Calculations on MgTaRh2 (space group Fm-3m) with BLYP yield a V/N of 16.2 Å3/atom. Calculations on FePt3 (space group I4/mmm) (+1.5% (001) biaxial strain) with PBEsol yield a net magnetic moment μ of 0.95 μ_B/atom. As measured, unstrained Fe0.25Pt0.75 (alloy, Fm-3m) has a saturation moment per atom of 0.94 μB (4.2 K, magnetization). With LDA, we obtain for TiPtPb (space group F-43m) a V/N of 19.8 Å3/atom. Calculations on PbMgSSe (space group R3m) (at 6 GPa) with HSE06 yield a computed direct band gap of 1.343 eV.